rev-vdW-DF2 run on tungsten disulfide [P-6m2], (0001)-plane biaxial strain: +1.5%, cell clamped out of plane (remark: doubtful) finished: average electron effective mass = 0.45 m₀
WC run on chalcopyrite-type zinc germanium phosphide finished: computed electronic band gap = 1.16 eV [experimental value: band gap = 2.2 eV (chalcopyrite, 298 K)]
optB88-vdW run on Pt7Cu [Fm-3m], +1% biaxial strain in the (001) plane finished: electronic density of states near the Fermi level (within about 0.2 eV) = 1.271 states/eV per atom
MACE-MPA-0 (machine-learned potential) run on Y2SO6 [I-42m] finished: C44 = 15.94 GPa, VRH Poisson's ratio = 0.372, speed of sound (longitudinal, polycrystalline) = 6.307 km/s, isotropic aggregate VS = 2.850 km/s, Debye temperature from elastic constants = 406.6 K [experimental value: Y2SO6 (phase not stated): Debye temperature = 360 K (powder, calorimetric, common value for Y, La, Eu compounds, ±50 K)]
OFR2 run on zirconium diiodide [P-3m1] (remark: doubtful: it includes the strain energy of another functional's geometry) finished: total-energy difference E − E_R3m = 126.4 meV/atom
PBEsol run on UAu2Sn [R-3m] finished: cell volume per atom = 20.9 A^3/atom [experimental value: UAu2Sn (Fm-3m): volume = 21.10 Å³/atom (diffraction)]
TM run on scheelite-type yttrium orthovanadate, uniaxial strain ε = -1.5% along [001] (remark: doubtful) finished: hole effective mass (harmonic mean over directions) = 2.277 m₀
MACE-MPA-0+D3(BJ) (machine-learned potential) run on Ba6HfTi3O14 [Amm2] (remark: without LO-TO splitting) finished: highest phonon wavenumber at q = 0 (without LO–TO splitting) = 763 cm⁻¹
r²SCAN run on CaV4O10 [Pmm2], FM finished: cell volume per atom = 12.8 A^3/atom
PET-MAD-S 1.6 (machine-learned potential) run on radium oxide [P6_3/mmc] finished: incompressibility = 66 GPa
r2SCAN+rVV10 run on Ge5Te7 [C2/m] finished: computed electronic band gap = 0.00 eV
PET-MAD-S 1.6 (machine-learned potential) run on Ti3MoC4 [R-3m] (remark: without LO-TO splitting) finished: highest phonon wavenumber at q = 0 (without LO–TO splitting) = 681 cm⁻¹
PBEsol run on BaCdO2 [P4/nmm] finished: median of the energy distribution of optical transitions = 6.429 eV
N12 run on C2H4S2 [Pna2_1], at 3 GPa finished: computed minimum direct band gap = 2.157 eV
HSE06 run on Pb4CdS3Se2 [I4/mmm], uniaxial strain ε = +2.4% along [001] finished: average transverse strain = -0.108 %
r²SCAN run on Mn2Pt10AsP [I4/mmm], FM finished: formation enthalpy = -0.49 eV per atom
LDA (VWN) run on TiCoSi [Pnma], uniaxial strain ε = -1% along [100] finished: computed electronic band gap = 0.00 eV
r2SCANh run on In3Al2As2Sb3 [R3m], (0001) in-plane biaxial strain of -1% finished: computed minimum direct band gap = 0.280 eV
PBEsol run on Mo3Pt5 [Pmm2], uniaxial strain ε = +2.4% along [100] finished: cell volume per atom = 15.1 A^3/atom
PBEsol run on LaAlTiO5 [C2/c], (001)-plane biaxial strain: +3%, cell clamped out of plane finished: energy relative to the unstrained structure = 19.70 meV/atom, avg. in-plane stress (+ = tension) = 8.270 GPa
HSE06 run on ordered Sr0.75Ca0.25O3 [C2], [010]–[001] shear strain: +3.6% finished: computed minimum direct band gap = 4.540 eV, hole effective mass (harmonic mean over directions) = 2.183 m₀
PBEsol+D3(BJ)-ATM+SOC run on vacancy-ordered double perovskite cesium tellurium bromide finished: computed minimum direct band gap = 1.956 eV
PBEsol run on Ru3Pt2Ni [C2/m] finished: incompressibility = 305 GPa
r2SCAN+D3(BJ) run on titanium diselenide [P6_3mc] finished: unit cell dimension a = 3.536 Å, lattice parameter c = 12.29 Å, crystallographic density Dx = 5.134 g/cm^3, average nearest-neighbor distance ⟨dNN⟩ = 2.546 Å, minimum distance from Ti to its nearest neighbors = 2.544 Å, longest Ti bond length in the first coordination shell = 2.550 Å [experimental value: TiSe2 (hexagonal, P-3m1): density = 5.26 g/cm³]